DFT results

CsAuS in #63 was studied in HSE, where its average volume per atom equals 35.3 Å3/atom.

Within r²SCAN+rVV10, KAuSe in #63 is found to have an average volume per atom of 28.6 Å3/atom. When it is measured, the volume is 29.27 Å³/atom (diffraction).

Within r²SCAN, AgC2O2 in #12 is found to have an average volume per atom of 13.3 Å3/atom.

AgLu2CuSe4 in Pmn21 (no spin) was studied in r²SCAN+D4, where its average volume per atom equals 23.1 Å3/atom.

KSrP in Pnma was studied in r²SCAN+rVV10, where its average volume per atom equals 31.4 Å3/atom.

Th2Ge in #140 was studied in r²SCAN, where its average volume per atom equals 28.0 Å3/atom.

LiSr4N2F3 in #12 was studied in r²SCAN, where its average volume per atom equals 18.1 Å3/atom.

Within r²SCAN+rVV10, CaBe2P2 in #164 is found to have an average volume per atom of 15.9 Å3/atom.

Within r²SCAN+rVV10, Na6YBi3 in Immm is found to have an average volume per atom of 28.2 Å3/atom.

Within r²SCAN+rVV10, Rb2Lu2HfO6 in Cm is found to have an average volume per atom of 16.9 Å3/atom.

RhIrSn2 in #164 was studied in r²SCAN, where its average volume per atom equals 19.2 Å3/atom.

CuZnTeI in #25 was studied in GGA-PBE, where its average volume per atom equals 29.4 Å3/atom.

Within r²SCAN+rVV10, Hg2CrO4 in P2/c is found to have an average volume per atom of 17.5 Å3/atom.

Within r²SCAN, TiCu4Au in F-43m is found to have an average volume per atom of 13.1 Å3/atom.

Within r²SCAN, Ba2BiTaO6 in I4/m is found to have an average volume per atom of 15.8 Å3/atom.

NaCo(CO3)2 in #148 was studied in GGA-PBEsol, where its average volume per atom equals 9.7 Å3/atom.

Within r²SCAN, D024 TiPd3 is found to have an average volume per atom of 14.8 Å3/atom. Experiment gives TiPd3 (Pm-3m) a volume of 13.94 Å³/atom (diffraction).

RbLa2CuSe4 in Cmcm was studied in r²SCAN, where its average volume per atom equals 29.6 Å3/atom.

Within r²SCAN, scheelite-type NaIO4 in #88 is found to have an average volume per atom of 13.8 Å3/atom. When it is measured, the volume is 14.18 Å³/atom (diffraction).

Within r²SCAN+rVV10, tetragonal AgI in P4/nmm is found to have an average volume per atom of 31.1 Å3/atom. Experiment gives AgI (P6mm) a volume of 34.45 Å³/atom (diffraction).

Within r²SCAN, LiBF4 in I41/a is found to have an average volume per atom of 10.7 Å3/atom. In experiments on LiBF4 (P3121), the volume is 12.67 Å³/atom (200 K, diffraction).

PbSbO2I in #63 was studied in r²SCAN+rVV10, where its average volume per atom equals 21.6 Å3/atom.

Rb2I2ClF3 in Pm was studied in r²SCAN+rVV10, where its average volume per atom equals 29.3 Å3/atom.

Within r²SCAN, MgGeP2 in I-42d is found to have an average volume per atom of 22.1 Å3/atom.